Crystal  Space group  Case  Functional  Remark  Result  experiment
Ca2Pt3Si  R-3m, No. 166  V_Pt^{×} center  r²SCANh  -  change in net magnetic moment per vacancy 0.00 Bohr magnetons  -
CaCrO4  I41/amd, No. 141  -  an optimally tuned hybrid (PBE-based)  -  excess of the minimum direct energy gap over E_g as predicted by the optimally tuned hybrid 0.00 eV; tuned short-range Fock exchange fraction α 20.6 %; position variance ⟨r²⟩ − ⟨r⟩² of the tuning Wannier function 1.07 Å²  -
barite-type PbSO4  -  -  HSE06 hybrid DFT  -  calculated band gap 5.7 eV  -
LaIr2In7  I4/mmm, No. 139  -  r2SCAN meta-GGA  -  net spin moment 0.0 μB per atom  -
Sc2CoGeSi  C2/m, No. 12  -  r2SCAN meta-GGA  -  incompressibility 116 GPa  -
Y8As4S3  C2/m, No. 12  -  DFT (PBEsol)  -  incompressibility 83 GPa  -
V4SiC2  Cmcm  -  r2SCAN meta-GGA  -  mean atomic volume 11 A^3/atom  -
Sc2SnS  R-3m, No. 166  -  HSE06 hybrid DFT  -  calculated band gap 0.0 eV  -
wurtzite BP  P63mc  -  derived from a search for surface states (r²SCAN)  -  fraction of the bulk semilocal band gap retained at the surface 39 %  -
Ti3O5  C2/m, No. 12  -  DFT (PBEsol)  -  area-averaged γ of the equilibrium crystal shape (ECS) 0.913 J/m^2; Wulff area fraction of the main facet family 36 %; Wulff shape flatness 1.07; elongation of the equilibrium crystal shape 1.1; equilibrium crystal shape (ECS) sphericity Ψ 0.89; formation energy ΔE_f for a 5 nm crystallite -2.975 eV/atom  -
CuZnSb  F-43m  (110) surface  r2SCAN meta-GGA  -  γ_surf 0.7 J/m^2  -
La2Cu2Ga  Immm, No. 71  (001) facet  r2SCAN meta-GGA  on (001), O next to La, H to Cu and La  r2SCAN H2O* dissociation barrier 0.16 eV; final-state energy for H2O dissociation onto adjacent sites (r2SCAN) -2.92 eV; E_TS(H2O dissociation, r²SCAN) -0.689 eV  -
CePd2Si2  I4/mmm  -  r2SCAN meta-GGA  -  net spin moment 0.0 μB per atom  -
C15 YIr2  Fd-3m, No. 227  -  r²SCAN+rVV10  -  mean atomic volume 18 A^3/atom  volume 17.75 Å³/atom (diffraction)
Ba3LaIr2O9  P63/mmc, No. 194  -  r2SCAN meta-GGA  the magnetic order is undecided  largest local moment 0.18 Bohr magnetons; magnetisation μ_0M 0.05 T; abs(P(E_F)) 70 %; energetic preference for ferromagnetism over the lowest-lying alternative ordering 3 meV per magnetic atom  -
C14 Laves phase MgZn2  -  -  r²SCAN+rVV10  -  net spin moment 0.0 μB per atom  -
YSc3O6  P21/m, No. 11  -  HSE06 hybrid DFT  -  calculated band gap 4.3 eV  -
CaPtCd2  Cmcm, No. 63  -  r2SCAN meta-GGA  -  net spin moment 0.0 μB per atom  -
LaTa3O9  Pnma, No. 62  -  r2SCAN meta-GGA  -  mass density 8.65 g/cc; ΔE vs. competing phases -3 meV/atom; cohesive energy of the solid 7.42 eV/atom  -
ScSb  Pm-3m, No. 221  -  r²SCAN+rVV10  -  net spin moment 0.0 μB per atom  -
CuPt-type In0.5Ga0.5P  -  (01-18) facet  r²SCAN+rVV10  -  γ_surf 0.9 J/m^2  -
Sc2HfN2  R-3m, No. 166  (01-18) facet  r2SCAN meta-GGA  -  electron work function 2.6 eV  -
CaLaMgNbO6  Pc, No. 7  treated as non-magnetic  r2SCAN meta-GGA  -  formation energy -3.3 eV/atom  -
In2HfF6  P-3m1, No. 164  (0001) facet, against: water  G0W0@r²SCAN, with the vacuum from r²SCAN  -  E_vac − E_VBM at the G0W0 level 5.47 eV; E_vac − E_CBM (G_0W_0) 2.67 eV  -